B1 PbSe
functional: DFT-PBEsol
speed of sound (longitudinal, polycrystalline): 3.361 km s⁻¹
transverse elastic wave velocity in the polycrystal: 1.906 km s⁻¹
θ<sub>D</sub> from elastic constants: 207.1 K
experiment: longitudinal speed of sound 3220 m/s (NaCl type), transverse speed of sound 1750 m/s (300 K, ultrasonic pulse-echo), Debye temperature 153 K (rock salt, ceramic, calorimetric, low-temperature heat capacity)

Ba2CaMoO6 (space group Fm-3m)
functional: PET-MAD-S 1.6 (machine-learned potential)
speed of sound (longitudinal, polycrystalline): 5.982 km s⁻¹
transverse elastic wave velocity in the polycrystal: 3.407 km s⁻¹
θ<sub>D</sub> from elastic constants: 459.9 K

HfZr<sub>3</sub> (space group Pm-3m)
functional: PET-OMat-S (machine-learned potential)
speed of sound (longitudinal, polycrystalline): 3.972 km s⁻¹
transverse elastic wave velocity in the polycrystal: 1.982 km s⁻¹
θ<sub>D</sub> from elastic constants: 232.7 K

delta-NbN
functional: PET-MAD-S 1.6 (machine-learned potential)
speed of sound (longitudinal, polycrystalline): 6.527 km s⁻¹
transverse elastic wave velocity in the polycrystal: 3.008 km s⁻¹
θ<sub>D</sub> from elastic constants: 456.6 K
experiment: Debye temperature 363 K (calorimetric, heat capacity); NbN (hexagonal epsilon-NbN, P63/mmc): longitudinal speed of sound 8.77 km/s (ceramic, 300 K, ultrasonic interferometry), transverse speed of sound 4.91 km/s (ceramic, 300 K, ultrasonic interferometry)

TaBaO<sub>3</sub> (space group Pm-3m)
functional: MACE-MPA-0 (machine-learned potential)
speed of sound (longitudinal, polycrystalline): 5.480 km s⁻¹
transverse elastic wave velocity in the polycrystal: 2.894 km s⁻¹
θ<sub>D</sub> from elastic constants: 398.4 K

antifluorite Ca<sub>2</sub>Ge
functional: PET-OMat-S (machine-learned potential)
speed of sound (longitudinal, polycrystalline): 4.798 km s⁻¹
transverse elastic wave velocity in the polycrystal: 2.854 km s⁻¹
θ<sub>D</sub> from elastic constants: 298.8 K

AlCo<sub>4</sub>Ti (space group F-43m)
functional: MACE-MPA-0 (machine-learned potential)
speed of sound (longitudinal, polycrystalline): 6.394 km s⁻¹
transverse elastic wave velocity in the polycrystal: 3.189 km s⁻¹
θ<sub>D</sub> from elastic constants: 463.4 K

NiLi<sub>6</sub>Cl<sub>8</sub> (space group Fm-3m)
functional: MACE-MPA-0 (machine-learned potential)
speed of sound (longitudinal, polycrystalline): 4.902 km s⁻¹
transverse elastic wave velocity in the polycrystal: 2.764 km s⁻¹
θ<sub>D</sub> from elastic constants: 348.2 K

Sr6SnPbO2 (space group Fm-3m), on the lattice of Ca6SnPbO2
functional: SevenNet-0 (machine-learned potential)
speed of sound (longitudinal, polycrystalline): 5.145 km s⁻¹
transverse elastic wave velocity in the polycrystal: 2.597 km s⁻¹
θ<sub>D</sub> from elastic constants: 305.0 K

B2 TiRu (space group Pm-3m)
functional: PET-MAD-S 1.6 (machine-learned potential)
speed of sound (longitudinal, polycrystalline): 5.977 km s⁻¹
transverse elastic wave velocity in the polycrystal: 3.475 km s⁻¹
θ<sub>D</sub> from elastic constants: 470.6 K

CoGe (space group Pm-3m)
functional: PET-OMat-S (machine-learned potential)
speed of sound (longitudinal, polycrystalline): 4.456 km s⁻¹
transverse elastic wave velocity in the polycrystal: 1.526 km s⁻¹
θ<sub>D</sub> from elastic constants: 222.4 K
experiment: CoGe (P213): Debye temperature 403 K (calorimetric, T^3 term of the low-temperature heat capacity)

YPt2 (space group Fd-3m)
functional: PET-MAD-S 1.6 (machine-learned potential)
speed of sound (longitudinal, polycrystalline): 4.157 km s⁻¹
transverse elastic wave velocity in the polycrystal: 2.229 km s⁻¹
θ<sub>D</sub> from elastic constants: 279.9 K